DFT results

## HfAl2 (Cmmm)
r²SCAN results
electrical resistivity due to phonon scattering at 300 K in the direction of highest conductivity, calculated with r²SCAN: 11.42 micro-ohm cm
resistivity anisotropy ρ_max/ρ_min (r2SCAN): 1.73
r2SCAN electron-phonon resistivity at 77 K in the Ziman approximation: 1.97 micro-ohm cm
phonon-limited (1/ρ)(dρ/dT) at T = 300 K from r2SCAN: 0.381 % per K
Drude relaxation time at 300 K (r2SCAN): 20.9 fs
unscreened plasma frequency ωp from the r²SCAN functional: 3.96 eV

## LuCuZnIn (F-43m)
r²SCAN results
electrical resistivity due to phonon scattering at 300 K in the direction of highest conductivity, calculated with r²SCAN: 10.07 micro-ohm cm
resistivity anisotropy ρ_max/ρ_min (r2SCAN): 1
r2SCAN electron-phonon resistivity at 77 K in the Ziman approximation: 2.03 micro-ohm cm
phonon-limited (1/ρ)(dρ/dT) at T = 300 K from r2SCAN: 0.346 % per K
Drude relaxation time at 300 K (r2SCAN): 12.8 fs
unscreened plasma frequency ωp from the r²SCAN functional: 6.16 eV

## ZrTa2Tc2Os (Cmmm)
r²SCAN results
electrical resistivity due to phonon scattering at 300 K in the direction of highest conductivity, calculated with r²SCAN: 4.25 micro-ohm cm
resistivity anisotropy ρ_max/ρ_min (r2SCAN): 1.45
r2SCAN electron-phonon resistivity at 77 K in the Ziman approximation: 0.61 micro-ohm cm
phonon-limited (1/ρ)(dρ/dT) at T = 300 K from r2SCAN: 0.374 % per K
Drude relaxation time at 300 K (r2SCAN): 40.7 fs
unscreened plasma frequency ωp from the r²SCAN functional: 5.00 eV

## ScNiSn (F-43m)
r²SCAN results
electrical resistivity due to phonon scattering at 300 K in the direction of highest conductivity, calculated with r²SCAN: 38.18 micro-ohm cm
resistivity anisotropy ρ_max/ρ_min (r2SCAN): 1
electron-phonon resistivity at 77 K in the Ziman approximation: 5.77 micro-ohm cm
phonon-limited (1/ρ)(dρ/dT) at T = 300 K from r2SCAN: 0.36 % per K
Drude relaxation time at 300 K (r2SCAN): 7.4 fs
unscreened plasma frequency ωp from the r²SCAN functional: 4.15 eV

## TiGeTe (P4/nmm)
r²SCAN results
electrical resistivity due to phonon scattering at 300 K in the direction of highest conductivity, calculated with r²SCAN: 13.47 micro-ohm cm
resistivity anisotropy ρ_max/ρ_min (r2SCAN): 14.35
r2SCAN electron-phonon resistivity at 77 K in the Ziman approximation: 2.41 micro-ohm cm
phonon-limited (1/ρ)(dρ/dT) at T = 300 K from r2SCAN: 0.379 % per K
Drude relaxation time at 300 K (r2SCAN): 24.8 fs
unscreened plasma frequency ωp from the r²SCAN functional: 3.18 eV

## CaRuH3 (Pm-3m)
r²SCAN results
electrical resistivity due to phonon scattering at 300 K in the direction of highest conductivity, calculated with r²SCAN: 2.14 micro-ohm cm
resistivity anisotropy ρ_max/ρ_min (r2SCAN): 1
electron-phonon resistivity at 77 K in the Ziman approximation: 0.25 micro-ohm cm
phonon-limited (1/ρ)(dρ/dT) at T = 300 K from r2SCAN: 0.51 % per K
Drude relaxation time at 300 K (r2SCAN): 85.8 fs
unscreened plasma frequency ωp from the r²SCAN functional: 5.16 eV

## LuScIr2 (Fm-3m)
r²SCAN results
electrical resistivity due to phonon scattering at 300 K in the direction of highest conductivity, calculated with r²SCAN: 3.54 micro-ohm cm
resistivity anisotropy ρ_max/ρ_min (r2SCAN): 1
electron-phonon resistivity at 77 K in the Ziman approximation: 0.63 micro-ohm cm
phonon-limited (1/ρ)(dρ/dT) at T = 300 K from r2SCAN: 0.36 % per K
Drude relaxation time at 300 K (r2SCAN): 92.1 fs
unscreened plasma frequency ωp from the r²SCAN functional: 3.87 eV

## NaLi3O (R3m)
r²SCAN results
electrical resistivity due to phonon scattering at 300 K in the direction of highest conductivity, calculated with r²SCAN: 8.10 micro-ohm cm
resistivity anisotropy ρ_max/ρ_min (r2SCAN): 43.53
electron-phonon resistivity at 77 K in the Ziman approximation: 1.45 micro-ohm cm
phonon-limited (1/ρ)(dρ/dT) at T = 300 K from r2SCAN: 0.41 % per K
Drude relaxation time at 300 K (r2SCAN): 23.4 fs
unscreened plasma frequency ωp from the r²SCAN functional: 4.17 eV

## B1 ZrN
r²SCAN results
electrical resistivity due to phonon scattering at 300 K in the direction of highest conductivity, calculated with r²SCAN: 14.45 micro-ohm cm
resistivity anisotropy ρ_max/ρ_min (r2SCAN): 1
electron-phonon resistivity at 77 K in the Ziman approximation: 1.39 micro-ohm cm
phonon-limited (1/ρ)(dρ/dT) at T = 300 K from r2SCAN: 0.42 % per K
Drude relaxation time at 300 K (r2SCAN): 4.3 fs
unscreened plasma frequency ωp from the r²SCAN functional: 8.90 eV
observed: ZrN (Fm-3m): plasma energy = 8.07 eV (film, 295 K, Drude-Lorentz fit to published optical spectra)

## Hf2CuSb3 (P-4m2)
r²SCAN results
electrical resistivity due to phonon scattering at 300 K in the direction of highest conductivity, calculated with r²SCAN: 33.07 micro-ohm cm
resistivity anisotropy ρ_max/ρ_min (r2SCAN): 4.01
r2SCAN electron-phonon resistivity at 77 K in the Ziman approximation: 8.68 micro-ohm cm
phonon-limited (1/ρ)(dρ/dT) at T = 300 K from r2SCAN: 0.347 % per K
Drude relaxation time at 300 K (r2SCAN): 7.1 fs
unscreened plasma frequency ωp from the r²SCAN functional: 3.94 eV

## Na2Au (Fddd)
r²SCAN results
electrical resistivity due to phonon scattering at 300 K in the direction of highest conductivity, calculated with r²SCAN: 5.30 micro-ohm cm
resistivity anisotropy ρ_max/ρ_min (r2SCAN): 5.47
r2SCAN electron-phonon resistivity at 77 K in the Ziman approximation: 1.99 micro-ohm cm
phonon-limited (1/ρ)(dρ/dT) at T = 300 K from r2SCAN: 0.344 % per K
Drude relaxation time at 300 K (r2SCAN): 20.8 fs
unscreened plasma frequency ωp from the r²SCAN functional: 5.01 eV

## cubic CuSe2
r²SCAN results
electrical resistivity due to phonon scattering at 300 K in the direction of highest conductivity, calculated with r²SCAN: 54.62 micro-ohm cm
resistivity anisotropy ρ_max/ρ_min (r2SCAN): 1
electron-phonon resistivity at 77 K in the Ziman approximation: 10.78 micro-ohm cm
phonon-limited (1/ρ)(dρ/dT) at T = 300 K from r2SCAN: 0.348 % per K
Drude relaxation time at 300 K (r2SCAN): 6.2 fs
unscreened plasma frequency ωp from the r²SCAN functional: 3.80 eV
observed: CuSe2 (phase not stated): plasma energy = 5.4 eV (approximate, free-carrier part with interband transitions removed, reflectivity Drude-oscillator fit)

## Hf3W2ReGe3 (Amm2)
r²SCAN results
electrical resistivity due to phonon scattering at 300 K in the direction of highest conductivity, calculated with r²SCAN: 89.31 micro-ohm cm
resistivity anisotropy ρ_max/ρ_min (r2SCAN): 3.3
r2SCAN electron-phonon resistivity at 77 K in the Ziman approximation: 29.08 micro-ohm cm
phonon-limited (1/ρ)(dρ/dT) at T = 300 K from r2SCAN: 0.351 % per K
Drude relaxation time at 300 K (r2SCAN): 4.6 fs
unscreened plasma frequency ωp from the r²SCAN functional: 2.61 eV

## LaPd2Be2C (I4/mmm)
r²SCAN results
electrical resistivity due to phonon scattering at 300 K in the direction of highest conductivity, calculated with r²SCAN: 7.63 micro-ohm cm
resistivity anisotropy ρ_max/ρ_min (r2SCAN): 8.62
r2SCAN electron-phonon resistivity at 77 K in the Ziman approximation: 1.47 micro-ohm cm
phonon-limited (1/ρ)(dρ/dT) at T = 300 K from r2SCAN: 0.41 % per K
Drude relaxation time at 300 K (r2SCAN): 27.6 fs
unscreened plasma frequency ωp from the r²SCAN functional: 4.05 eV

## Li2YIn (Fm-3m)
r²SCAN results
electrical resistivity due to phonon scattering at 300 K in the direction of highest conductivity, calculated with r²SCAN: 48.94 micro-ohm cm
resistivity anisotropy ρ_max/ρ_min (r2SCAN): 1
r2SCAN electron-phonon resistivity at 77 K in the Ziman approximation: 8.66 micro-ohm cm
phonon-limited (1/ρ)(dρ/dT) at T = 300 K from r2SCAN: 0.37 % per K
Drude relaxation time at 300 K (r2SCAN): 22.6 fs
unscreened plasma frequency ωp from the r²SCAN functional: 2.10 eV

## SrSnP (P4/nmm)
r²SCAN results
electrical resistivity due to phonon scattering at 300 K in the direction of highest conductivity, calculated with r²SCAN: 34.03 micro-ohm cm

## Li3Pt2H3 (I4/mmm)
r²SCAN results
electrical resistivity due to phonon scattering at 300 K in the direction of highest conductivity, calculated with r²SCAN: 8.96 micro-ohm cm
resistivity anisotropy ρ_max/ρ_min (r2SCAN): 1.25
r2SCAN electron-phonon resistivity at 77 K in the Ziman approximation: 1.03 micro-ohm cm
phonon-limited (1/ρ)(dρ/dT) at T = 300 K from r2SCAN: 0.50 % per K
Drude relaxation time at 300 K (r2SCAN): 19.8 fs
unscreened plasma frequency ωp from the r²SCAN functional: 5.07 eV

## fcc YH2
r²SCAN results
electrical resistivity due to phonon scattering at 300 K in the direction of highest conductivity, calculated with r²SCAN: 15.97 micro-ohm cm
resistivity anisotropy ρ_max/ρ_min (r2SCAN): 1
electron-phonon resistivity at 77 K in the Ziman approximation: 2.08 micro-ohm cm
phonon-limited (1/ρ)(dρ/dT) at T = 300 K from r2SCAN: 0.41 % per K
Drude relaxation time at 300 K (r2SCAN): 13.6 fs
unscreened plasma frequency ωp from the r²SCAN functional: 4.75 eV
observed: YH2 (Fm-3m): plasma energy = 4.45 eV (film, ellipsometry)

## Pd5Hg3 (Cmmm)
r²SCAN results
electrical resistivity due to phonon scattering at 300 K in the direction of highest conductivity, calculated with r²SCAN: 4.05 micro-ohm cm
resistivity anisotropy ρ_max/ρ_min (r2SCAN): 1.3
electron-phonon resistivity at 77 K in the Ziman approximation: 0.93 micro-ohm cm
phonon-limited (1/ρ)(dρ/dT) at T = 300 K from r2SCAN: 0.346 % per K
Drude relaxation time at 300 K (r2SCAN): 36.2 fs
unscreened plasma frequency ωp from the r²SCAN functional: 5.40 eV

## LiB (R-3m)
r²SCAN results
electrical resistivity due to phonon scattering at 300 K in the direction of highest conductivity, calculated with r²SCAN: 17.21 micro-ohm cm
resistivity anisotropy ρ_max/ρ_min (r2SCAN): 3.64
electron-phonon resistivity at 77 K in the Ziman approximation: 2.77 micro-ohm cm
phonon-limited (1/ρ)(dρ/dT) at T = 300 K from r2SCAN: 0.49 % per K
Drude relaxation time at 300 K (r2SCAN): 10.8 fs
unscreened plasma frequency ωp from the r²SCAN functional: 4.47 eV

## CaRuB4 (Cmmm)
r²SCAN results
electrical resistivity due to phonon scattering at 300 K in the direction of highest conductivity, calculated with r²SCAN: 18.42 micro-ohm cm
resistivity anisotropy ρ_max/ρ_min (r2SCAN): 3.44
electron-phonon resistivity at 77 K in the Ziman approximation: 1.66 micro-ohm cm
phonon-limited (1/ρ)(dρ/dT) at T = 300 K from r2SCAN: 0.479 % per K
Drude relaxation time at 300 K (r2SCAN): 16.9 fs
unscreened plasma frequency ωp from the r²SCAN functional: 3.20 eV

## BaZnSi (P63/mmc)
r²SCAN results
electrical resistivity due to phonon scattering at 300 K in the direction of highest conductivity, calculated with r²SCAN: 47.07 micro-ohm cm

## LaCu2Si2 (I4/mmm)
r²SCAN results
electrical resistivity due to phonon scattering at 300 K in the direction of highest conductivity, calculated with r²SCAN: 12.31 micro-ohm cm
resistivity anisotropy ρ_max/ρ_min (r2SCAN): 1.08
r2SCAN electron-phonon resistivity at 77 K in the Ziman approximation: 1.84 micro-ohm cm
phonon-limited (1/ρ)(dρ/dT) at T = 300 K from r2SCAN: 0.38 % per K
Drude relaxation time at 300 K: 15.0 fs
unscreened plasma frequency ωp from the r²SCAN functional: 5.03 eV

## rock salt TaC (Fm-3m)
r²SCAN results
electrical resistivity due to phonon scattering at 300 K in the direction of highest conductivity, calculated with r²SCAN: 19.22 micro-ohm cm
resistivity anisotropy ρ_max/ρ_min (r2SCAN): 1
r2SCAN electron-phonon resistivity at 77 K in the Ziman approximation: 3.17 micro-ohm cm
phonon-limited (1/ρ)(dρ/dT) at T = 300 K: 0.39 % per K
Drude relaxation time at 300 K (r2SCAN): 3.6 fs
unscreened plasma frequency ωp from the r²SCAN functional: 8.44 eV
observed: plasma energy = 7.9 eV (fit to optical phase data)